DFT results

[r²SCAN+rVV10] orthorhombic NdScTe3 in Cmcm, orthorhombic (remark: 4f levels left out): calculated band gap = 0.00 eV
[DD-r²SCANH] rhombohedral Al2S3 in R-3c, rhombohedral: calculated band gap = 3.80 eV; vs observed: Al2S3 (α, P61): band gap 4.1 eV (300 K)
[HSE06 hybrid DFT] Sr-celsian (SrAl2Si2O8) in C2/c, monoclinic: calculated band gap = 6.58 eV
[HSE06 hybrid DFT] cubic Sr3SbBr3 in Pm-3m, cubic: calculated band gap = 2.24 eV
[HSE06 hybrid DFT] stannite Cu2HgGeTe4 in I-42m: calculated band gap = 0.35 eV
[HSE06 hybrid DFT] Zn4Se3S in P-43m: calculated band gap = 2.64 eV
[HSE06+D3] orthorhombic InSeCl in Pmmn, orthorhombic: calculated band gap = 1.67 eV
[HSE06 hybrid DFT] rhombohedral Bi6MoO12 in R-3, rhombohedral: calculated band gap = 2.61 eV
[HSE06 hybrid DFT] GaSiO3 in P-31m: calculated band gap = 5.41 eV
[G0W0 with spin-orbit coupling] trigonal BiGaTeO6 in P-31c, trigonal: calculated band gap = 3.71 eV; vs observed: BiGaTeO6 (P312): band gap 3.49 eV (298 K, UV-vis diffuse reflectance)
[r2SCAN meta-GGA] cubic Sr3As4O12 in Im-3m, cubic: calculated band gap = 0.00 eV
[HSE06 hybrid DFT] Mg2Cd2TeSe3 in C2: calculated band gap = 2.38 eV
[r2SCAN meta-GGA] monoclinic SrPbO2 in P21/m, monoclinic: calculated band gap = 2.59 eV
[HSE06 hybrid DFT] tetragonal Li2MgSiSe4 in I-42m, tetragonal: calculated band gap = 3.39 eV
[DD-r²SCANH with spin-orbit coupling] monoclinic Zn2Al2S5 in P21, monoclinic: calculated band gap = 5.06 eV
[r2SCAN meta-GGA] tetragonal Nb4ZnSi in P4/mcc, tetragonal: calculated band gap = 0.00 eV
[HSE06 hybrid DFT] orthorhombic NaLiTe in Pnma, orthorhombic: calculated band gap = 3.13 eV
[DFT (PBEsol)] tetragonal Ti5Nb3 in P4/mmm, tetragonal: calculated band gap = 0.00 eV
[HSE06 with spin-orbit coupling] monoclinic K2Sb4S7 in C2/c, monoclinic: calculated band gap = 2.06 eV
[HSE06 hybrid DFT] Ca4CrN4 in Pnma: calculated band gap = 2.41 eV
[HSE06+D3] orthorhombic KTlBr4 in Pnna, orthorhombic: calculated band gap = 2.93 eV
[r²SCANh] tetragonal Mg2TiO4: calculated band gap = 4.94 eV
[DD-RSH-CAM with spin-orbit coupling] monoclinic Ga5As3S3 in Cm, monoclinic: calculated band gap = 2.50 eV
[r2SCAN meta-GGA] LiTiSi2O6 pyroxene: calculated band gap = 0.48 eV
[HSE06 hybrid DFT] monoclinic CsIn5S8 in C2/m, monoclinic: calculated band gap = 2.37 eV
[HSE06 hybrid DFT] cubic YAg3O4 in Pm-3n, cubic: calculated band gap = 0.00 eV
[DD-r²SCANH with spin-orbit coupling] trigonal CaBe2As2 in P-3m1, trigonal: calculated band gap = 1.35 eV
[r²SCAN+rVV10] MgHgCd2S4 in I-42m: calculated band gap = 1.60 eV
[vdW-DF-cx] ZrBi in Cmcm: calculated band gap = 0.00 eV
[HSE06 hybrid DFT] trigonal ZnRe2O8 in P-3m1, trigonal: calculated band gap = 5.46 eV
[r²SCAN+rVV10] orthorhombic NaSn4Te5 in Immm, orthorhombic: calculated band gap = 0.00 eV
[HSE06 hybrid DFT] monoclinic Na2MgZr(PO4)2(SO4) in Cc, monoclinic: calculated band gap = 5.75 eV